DFT results

chalcopyrite CdSiAs2, (001) plane strained biaxially by +4.5%
functional: PBE+D3(BJ)
lowest Γ-point phonon frequency excluding acoustic modes (imaginary reported as negative): 41.85 cm^-1

trigonal Mg4S2SeTe (P3m1)
functional: DFT-r2SCAN
computed lowest direct band-gap energy E_dir: 2.057 eV

K2TaBiO6 (P4/mmm)
functional: DFT-PBE
remark: without LO-TO splitting
highest Γ-point phonon frequency: 654 cm^-1

tetragonal TiVO4 (I-4m2), starting from the F222 structure
functional: SCAN
remark: doubtful: it includes the strain energy of another functional's geometry
energy per atom referenced to the Pmn21 structure: -38.22 meV/atom

rhombohedral TlLuS2 (R-3m), [0001] axis strained uniaxially by +2%
functional: MACE-MPA-0 (machine-learned potential)
V/N: 25.8 Å³/atom

YO (F-43m), +2% biaxial strain in the (110) plane
functional: SCAN
average DOS within approximately ±0.2 eV of the Fermi level: 0.772 states/eV per atom
mean Fermi speed: 3.876 10⁵ m/s

orthorhombic LaZnSn (Ima2), [010] axis strained uniaxially by +1.6%
functional: DFT-PBEsol
V/N: 25.1 Å³/atom

trigonal SnSTe (P3m1), [0001] axis strained uniaxially by +3%
functional: DFT-r2SCAN
average DOS within approximately ±0.4 eV of the Fermi level: 0.273 states/eV per atom

rhombohedral Mg2PI (R3m)
functional: SevenNet-l3i5+D3(BJ) (machine-learned potential)
V/N: 28.2 Å³/atom

cubic NbCo2 (Fd-3m), (111) plane strained biaxially by +0.5%
functional: DFT-PBEsol
V/N: 12.3 Å³/atom
expt.: unstrained NbCo2 (Fd-3m): volume = 12.95 Å³/atom (diffraction)

fcc Co, [111] axis strained uniaxially by +1.5%
functional: MEAM (force field)
strain-induced change in total energy: 2.108 meV/atom
uniaxial stress σ (positive in tension): 4.059 GPa

tetragonal CdRhGe3 (I4mm)
functional: PET-OMat-S (machine-learned potential)
E_f: -0.06 eV per atom

NaReO4 (I41/a), +2.4% biaxial strain in the (001) plane
functional: DFT-PBEsol
strain-induced change in total energy: 1.462 meV/atom
average in-plane stress (tensile positive): 0.878 GPa

rhombohedral PbBi2SnO6 (R3)
functional: MACE-MPA-0 (machine-learned potential)
V/N: 16.4 Å³/atom

Mg3Zn2O5 (R-3m)
functional: r2SCAN+rVV10
electron band mass: 0.36 m_e

rhombohedral Ag2Br3 (R-3c)
functional: DFT-PBE
unit-cell parameter a: 7.028 angstrom
lattice parameter c: 19.12 angstrom
D_calc: 5.548 g/cm^3
mean NN distance: 2.797 angstrom

Ge5Si7 (Cm), -1% biaxial strain in the (001) plane
functional: GFN1-xTB (tight binding)
computed lowest direct band-gap energy E_dir: 0.514 eV

tetragonal ScAlN2 (P4/mmm), [100] axis strained uniaxially by -2%
functional: PET-OMat-S (machine-learned potential)
remark: without LO-TO splitting
highest Γ-point phonon frequency: 626 cm^-1

ZrGeSi2O8 (P3m1)
functional: SCAN
electron band mass: 0.71 m_e

trigonal MnFeTe2 (P-3m1), ε_biax = +1% in the (0001) plane, all other strains zero
functional: r2SCAN+rVV10
net spin moment: 1.26 μB per atom

orthorhombic MgZnO2 (Cmmm)
functional: DFT-PBEsol
ε(0): 7.1

Li2CuW2O8 (P-1), +3% uniaxial strain along [100]
functional: DFT-PBE
electron band mass: 1.31 m_e

hexagonal Zr2TaNbN4 (P-6m2), (11-20) plane strained biaxially by +0.75%
functional: DFT-PBE
unit-cell parameter a: 3.081 angstrom
lattice parameter c: 11.24 angstrom
D_calc: 9.261 g/cm^3
mean NN distance: 2.238 angstrom
distance from niobium to the closest atom in its first coordination shell: 2.220 angstrom
distance from Nb to its farthest first-shell neighbor: 2.232 angstrom

rhombohedral TiTaCSi (R3m), P = 6 GPa
functional: DFT-PBE
average DOS within approximately ±0.2 eV of the Fermi level: 0.564 states/eV per atom
mean Fermi speed: 4.505 10⁵ m/s